DFT (r2SCAN) gives Li3Mn2SnAs (P4mm) a computed Eg^dir of 0.98 eV.
hybrid DFT (HSE06) predicts that Na3ScO2(N3)2 (R-3m) has a computed Eg^dir of 5.32 eV and a crystal density of 2.55 g/cm³.
hybrid DFT (HSE06) gives Pb2OF2 (P42/mcm) a computed Eg^dir of 4.07 eV, a computed electronic band gap Eg with SOC included of 3.73 eV, a crystal density of 7.46 g/cm³ and an E_compound − E_competing phases of 11 meV per atom. In the lab, Pb2OF2 (phase not stated) shows a density of 8.16 g/cm³ (tetragonal).
hybrid DFT (HSE06) gives scandium niobate (I-4m2) a computed Eg^dir of 3.74 eV. When ScNbO4 (monoclinic wolframite-type, P2/c) is measured, the band gap is 4.8 eV (powder, UV-vis diffuse reflectance).